{"formula": "CsLi2RbS2", "sg": "P4mm", "xc": "r2SCAN meta-GGA", "theoretical density [g cm⁻³]": 3.285, "average distance from each atom to its closest neighbor [Å]": 2.825, "unit-cell parameter a [Å]": 4.433, "cell length c [Å]": 7.624, "mean distance between the sulfur site and the 4 closest atoms [Å]": 2.552}
{"formula": "Al4Pt", "sg": "I4/mmm", "xc": "DFT (PBEsol)", "theoretical density [g cm⁻³]": 6.495, "average distance from each atom to its closest neighbor [Å]": 2.730, "unit-cell parameter a [Å]": 2.835, "cell length c [Å]": 19.28, "mean distance between the platinum site and the 12 closest atoms [Å]": 2.718}
{"formula": "MgPt2W", "sg": "P4/mmm", "xc": "r2SCAN meta-GGA", "theoretical density [g cm⁻³]": 16.09, "average distance from each atom to its closest neighbor [Å]": 2.769, "unit-cell parameter a [Å]": 2.802, "cell length c [Å]": 7.867, "mean distance between the tungsten site and the 12 closest atoms [Å]": 2.773}
{"formula": "ReS3SeTi", "sg": "P3m1", "xc": "r2SCAN+D3(BJ)", "theoretical density [g cm⁻³]": 6.010, "average distance from each atom to its closest neighbor [Å]": 2.426, "unit-cell parameter a [Å]": 3.310, "cell length c [Å]": 11.91, "mean distance between the rhenium site and the 6 closest atoms [Å]": 2.449}
{"formula": "FeNb3Ti2", "sg": "R-3m", "xc": "r2SCAN meta-GGA", "theoretical density [g cm⁻³]": 7.009, "average distance from each atom to its closest neighbor [Å]": 2.620, "unit-cell parameter a [Å]": 5.519, "cell length c [Å]": 11.60, "avg. distance from Nb to its 12 NNs [Å]": 2.858}
{"formula": "At2Ca3I4", "sg": "P-1", "xc": "HSE06+D3", "theoretical density [g cm⁻³]": 4.479, "average distance from each atom to its closest neighbor [Å]": 3.163, "unit-cell parameter a [Å]": 7.865, "cell parameter along the b axis [Å]": 7.867, "cell length c [Å]": 8.537, "avg. distance from At to its 3 NNs [Å]": 3.230}
{"formula": "In2Na2SeTe3", "sg": "C2", "xc": "DFT (PBEsol)", "theoretical density [g cm⁻³]": 4.325, "average distance from each atom to its closest neighbor [Å]": 2.735, "unit-cell parameter a [Å]": 13.03, "cell parameter along the b axis [Å]": 7.174, "cell length c [Å]": 7.041, "conventional-cell β [°]": 120.6}
{"formula": "BiO6SbSr2", "sg": "C2/m", "xc": "HSE06 hybrid DFT", "theoretical density [g cm⁻³]": 6.798, "average distance from each atom to its closest neighbor [Å]": 2.126, "unit-cell parameter a [Å]": 10.14, "cell parameter along the b axis [Å]": 5.912, "cell length c [Å]": 5.954, "conventional-cell β [°]": 124.5}
{"formula": "Mg2N4TaZr", "sg": "P2/m", "xc": "r2SCAN meta-GGA", "theoretical density [g cm⁻³]": 7.190, "average distance from each atom to its closest neighbor [Å]": 2.183, "unit-cell parameter a [Å]": 5.427, "cell parameter along the b axis [Å]": 3.123, "cell length c [Å]": 5.439, "conventional-cell β [°]": 109.3}
{"formula": "IrMnPtV", "sg": "Pmmm", "xc": "DFT (PBEsol)", "remark": "doubtful", "theoretical density [g cm⁻³]": 15.45, "average distance from each atom to its closest neighbor [Å]": 2.635, "unit-cell parameter a [Å]": 3.701, "cell parameter along the b axis [Å]": 3.752, "cell length c [Å]": 3.816, "mean distance between the manganese site and the 12 closest atoms [Å]": 2.656}
{"formula": "Ga2Ru", "sg": "Fddd", "experiment": "a = 8.19, c = 8.712 Å (orthorhombic TiSi2 type, ceramic, powder XRD, on the paper's own axes)", "xc": "r2SCAN meta-GGA", "theoretical density [g cm⁻³]": 9.503, "average distance from each atom to its closest neighbor [Å]": 2.558, "unit-cell parameter a [Å]": 4.728, "cell parameter along the b axis [Å]": 8.190, "cell length c [Å]": 8.684, "mean distance between the gallium site and the 10 closest atoms [Å]": 2.665}
{"formula": "ZrTiHf2O8", "sg": "C222", "xc": "r2SCAN meta-GGA", "theoretical density [g cm⁻³]": 6.427, "average distance from each atom to its closest neighbor [Å]": 2.007, "unit-cell parameter a [Å]": 5.571, "cell parameter along the b axis [Å]": 10.37, "cell length c [Å]": 5.581, "mean distance between the hafnium site and the 6 closest atoms [Å]": 2.075}
{"formula": "Cu2InNi", "sg": "I-4m2", "xc": "r2SCAN meta-GGA", "theoretical density [g cm⁻³]": 9.353, "average distance from each atom to its closest neighbor [Å]": 2.631, "unit-cell parameter a [Å]": 3.868, "cell length c [Å]": 7.135, "mean distance between the indium site and the 12 closest atoms [Å]": 2.666}
{"formula": "LiMg2Ir3Ni3Ga3", "sg": "Imm2", "xc": "r2SCAN meta-GGA", "theoretical density [g cm⁻³]": 10.86, "average distance from each atom to its closest neighbor [Å]": 2.534, "unit-cell parameter a [Å]": 4.186, "cell parameter along the b axis [Å]": 12.55, "cell length c [Å]": 5.925, "avg. distance from Mg to its 8 NNs [Å]": 2.584}
{"formula": "Ga5In2N7", "sg": "I-4m2", "xc": "r2SCAN meta-GGA", "theoretical density [g cm⁻³]": 6.428, "average distance from each atom to its closest neighbor [Å]": 1.986, "unit-cell parameter a [Å]": 3.269, "cell length c [Å]": 32.70, "mean distance between the nitrogen site and the 4 closest atoms [Å]": 2.011}
{"formula": "O5SeSrZn", "sg": "C2/c", "xc": "HSE06 hybrid DFT", "theoretical density [g cm⁻³]": 5.267, "average distance from each atom to its closest neighbor [Å]": 1.892, "unit-cell parameter a [Å]": 6.562, "cell parameter along the b axis [Å]": 9.181, "cell length c [Å]": 7.085, "conventional-cell β [°]": 112.8}
{"formula": "CdI2-type SiS2", "sg": "P-3m1", "experiment": "SiS2 (Ibam): density 2020 kg/m³ (298 K)", "xc": "r2SCAN+D3(BJ)", "theoretical density [g cm⁻³]": 2.828, "average distance from each atom to its closest neighbor [Å]": 2.299, "unit-cell parameter a [Å]": 3.272, "cell length c [Å]": 5.839, "closest interatomic contact involving silicon [Å]": 2.299}
{"formula": "InTaO4", "sg": "P21/c", "xc": "r2SCAN meta-GGA", "theoretical density [g cm⁻³]": 8.202, "average distance from each atom to its closest neighbor [Å]": 1.956, "unit-cell parameter a [Å]": 7.478, "cell parameter along the b axis [Å]": 5.212, "cell length c [Å]": 7.615, "conventional-cell β [°]": 101.0}
{"formula": "AlLaN4Sc2", "sg": "Pmmm", "xc": "r2SCAN meta-GGA", "theoretical density [g cm⁻³]": 5.180, "average distance from each atom to its closest neighbor [Å]": 2.195, "unit-cell parameter a [Å]": 3.161, "cell parameter along the b axis [Å]": 4.848, "cell length c [Å]": 6.523, "mean distance between the lanthanum site and the 6 closest atoms [Å]": 2.467}
{"formula": "La2Rh", "sg": "Fm-3m", "xc": "DFT (PBEsol)", "theoretical density [g cm⁻³]": 7.471, "average distance from each atom to its closest neighbor [Å]": 3.018, "unit-cell parameter a [Å]": 6.969, "mean distance between the lanthanum site and the 4 closest atoms [Å]": 3.018}
{"formula": "As4Ga5Sb", "sg": "I-4m2", "xc": "r2SCAN meta-GGA", "theoretical density [g cm⁻³]": 5.348, "average distance from each atom to its closest neighbor [Å]": 2.483, "unit-cell parameter a [Å]": 4.079, "cell length c [Å]": 28.74, "mean distance between the gallium site and the 4 closest atoms [Å]": 2.496}
{"formula": "cobalt monoboride", "sg": "Cmcm", "experiment": "CoB (orthorhombic, Pnma): density 7.25 g/cm³", "xc": "r2SCAN meta-GGA", "theoretical density [g cm⁻³]": 7.595, "average distance from each atom to its closest neighbor [Å]": 1.942, "unit-cell parameter a [Å]": 2.841, "cell parameter along the b axis [Å]": 7.122, "cell length c [Å]": 3.014, "mean distance between the cobalt site and the 7 closest atoms [Å]": 2.098}
{"formula": "Mo3Nb5", "sg": "Pmm2", "xc": "r2SCAN meta-GGA", "theoretical density [g cm⁻³]": 9.194, "average distance from each atom to its closest neighbor [Å]": 2.778, "unit-cell parameter a [Å]": 3.223, "cell parameter along the b axis [Å]": 6.464, "cell length c [Å]": 6.523, "Nb-site bond distance averaged over the first neighbor shell [Å]": 2.995}
{"formula": "Ba2Zn3", "sg": "R-3m", "xc": "r2SCAN meta-GGA", "theoretical density [g cm⁻³]": 4.680, "average distance from each atom to its closest neighbor [Å]": 3.168, "unit-cell parameter a [Å]": 4.710, "cell length c [Å]": 26.08, "Zn-site bond distance averaged over the first neighbor shell [Å]": 3.112}
{"formula": "Si3Sn", "sg": "P-6m2", "xc": "r2SCAN meta-GGA", "theoretical density [g cm⁻³]": 3.595, "average distance from each atom to its closest neighbor [Å]": 2.420, "unit-cell parameter a [Å]": 4.024, "cell length c [Å]": 13.37, "mean distance between the tin site and the 4 closest atoms [Å]": 2.548}
{"formula": "Al2MoVN4", "sg": "P3m1", "xc": "r2SCAN meta-GGA", "theoretical density [g cm⁻³]": 5.919, "average distance from each atom to its closest neighbor [Å]": 2.042, "unit-cell parameter a [Å]": 2.828, "cell length c [Å]": 10.40, "mean distance between the aluminum site and the 6 closest atoms [Å]": 2.046}
{"formula": "I5Rb2STa", "sg": "I4mm", "xc": "HSE06 hybrid DFT", "theoretical density [g cm⁻³]": 4.465, "average distance from each atom to its closest neighbor [Å]": 2.958, "unit-cell parameter a [Å]": 8.082, "cell length c [Å]": 11.60, "I-site bond distance averaged over the first neighbor shell [Å]": 2.840}
{"formula": "CaMgTe2", "sg": "P-4m2", "xc": "r2SCAN meta-GGA", "theoretical density [g cm⁻³]": 3.416, "average distance from each atom to its closest neighbor [Å]": 2.881, "avg. distance from Mg to its 4 NNs [Å]": 2.824, "avg. distance from Ca to its 4 NNs [Å]": 3.052}
{"formula": "Be4O3S", "sg": "Amm2", "xc": "HSE06 hybrid DFT", "theoretical density [g cm⁻³]": 2.731, "average distance from each atom to its closest neighbor [Å]": 1.685, "unit-cell parameter a [Å]": 2.887, "cell parameter along the b axis [Å]": 6.672, "cell length c [Å]": 7.329, "avg. distance from O to its 4 NNs [Å]": 1.703}
{"formula": "GeTa", "sg": "P-6m2", "xc": "r2SCAN meta-GGA", "theoretical density [g cm⁻³]": 12.54, "average distance from each atom to its closest neighbor [Å]": 2.705, "unit-cell parameter a [Å]": 3.086, "cell length c [Å]": 4.071, "mean distance between the germanium site and the 12 closest atoms [Å]": 2.896}
{"formula": "RhW4", "sg": "I4/mmm", "xc": "r2SCAN meta-GGA", "theoretical density [g cm⁻³]": 17.83, "average distance from each atom to its closest neighbor [Å]": 2.705, "unit-cell parameter a [Å]": 3.171, "cell length c [Å]": 15.52, "mean distance between the rhodium site and the 14 closest atoms [Å]": 2.913}
{"formula": "Ag3InAl6", "sg": "P-3m1", "xc": "r2SCAN meta-GGA", "theoretical density [g cm⁻³]": 5.728, "average distance from each atom to its closest neighbor [Å]": 2.803, "unit-cell parameter a [Å]": 2.945, "cell length c [Å]": 23.17, "mean distance between the indium site and the 12 closest atoms [Å]": 3.083}